crystal  space group  system  experiment  theory  remark  result
monoclinic CoAu2CuSn4  P2/m  -  -  DFT-r2SCAN  -  a 5.303 Å; unit-cell edge length b 4.169 Å; c 7.198 Å; calculated density 10.34 g/cc; average nearest-neighbour interatomic distance 2.628 Å; conventional unit cell angle β 90.34 deg
rhombohedral CoAl5  R-3c  -  -  MACE-MPA-0 (machine-learned potential)  -  compression modulus 106 GPa
carbon  -  freestanding sheet, -1.5% biaxial strain in its plane  -  DFT-PBE  doubtful  work function φ 4.22 eV
trigonal FeCo5  P-3m1  -  -  DFT-PBE  -  average volume per atom 11.0 A^3/atom
YTaO4  P-4m2  -  -  PW91  doubtful  conduction-band effective mass 0.69 m_e
monoclinic Co3Pd4Ni3  Cm  -  -  DFT-PBEsol  -  a 15.81 Å; unit-cell edge length b 2.622 Å; c 6.089 Å; calculated density 10.55 g/cc; average nearest-neighbour interatomic distance 2.479 Å; conventional unit cell angle β 103.8 deg
Nb2SeTe3  P3m1  -  -  rev-vdW-DF2  -  computed bandgap energy 0.00 eV
tetragonal NbRe2  I4/mmm  -  -  optB88-vdW  -  enthalpy of formation -0.02 eV atom⁻¹
tetragonal Ga2AlNSb2  I-4m2  -  -  DFT-PBE  -  calculated density 5.116 g/cc; average nearest-neighbour interatomic distance 2.398 Å; a 3.979 Å; c 17.38 Å; average Sb-site bond length (4 nearest neighbors) 2.636 Å
Ti2MoC2Si  P63mc  -  -  DFT-PBE  -  enthalpy of formation -0.69 eV atom⁻¹
triclinic SnSiGeO6  P1  -3% biaxial strain in the (001) plane  -  DFT-r2SCAN  -  average volume per atom 13.7 A^3/atom
rhombohedral Hf2IrAgSn2  R3m  +1.6% uniaxial strain along [1-100]  -  DFT (LDA)  -  average volume per atom 20.9 A^3/atom
cubic ZrNi3  Pm-3m  -  -  DFT (LDA)  -  G_Hill 77.54 GPa; Hill Young's modulus E_H 207.7 GPa; elastic modulus C11 304.8 GPa; elastic modulus C12 170.5 GPa; elastic modulus C44 85.39 GPa; Poisson's ratio (Voigt–Reuss–Hill average) 0.339
KLiSnN2  P-4m2  +1% biaxial strain in the (100) plane  -  HSE06@PBE  -  computed smallest direct gap 1.618 eV
monoclinic Sn3GeSi2N8  Pm  +2% biaxial strain in the (100) plane  -  DFT-PBE  -  average volume per atom 14.2 A^3/atom
trigonal BaCd2Sb2  P-3m1  -  -  DFT-PBE  -  compression modulus 35 GPa
FeCo2Pd  P-6m2  -  -  DFT-PBEsol  -  average Fermi velocity 2.415 10⁵ m/s; spin polarization near the Fermi level -68.37 %; maximum local spin moment 2.412 μB; isotropically averaged Drude plasma energy 5.260 eV; in-plane Drude plasma frequency 5.513 eV; unscreened plasma frequency along c 4.713 eV
tetragonal ZrWO5  I4mm  at 3 GPa  -  DFT-PBEsol  -  ΔV/V_0 -2.283 %
orthorhombic silicon disulfide  Ibam  -  volume 24.65 Å³/atom (diffraction)  r2SCAN+rVV10  -  average volume per atom 24.2 A^3/atom
tetragonal NiGa4  I4/mmm  -  -  DFT-PBEsol  -  average volume per atom 16.5 A^3/atom
TiSn3S6Se2  Cm  +2.4% biaxial strain in the (001) plane  -  DFT-PBE  -  computed smallest direct gap 0.211 eV
rhombohedral Al2PSb  R3m  -1.5% biaxial strain in the (10-10) plane  -  LDA (VWN)  -  computed bandgap energy 0.23 eV
B2 lithium chloride  -  -  LiCl (rock salt, Fm-3m): density 2.068 g/cm³ (295 K, X-ray density)  DFT-r2SCAN  -  calculated density 2.042 g/cc; average nearest-neighbour interatomic distance 2.819 Å; a 3.255 Å; closest interatomic contact involving lithium 2.819 Å
tetragonal GeSi3  P-4m2  +3% biaxial strain in the (100) plane  -  GW (G0W0 from PBEsol)  -  computed smallest direct gap 0.816 eV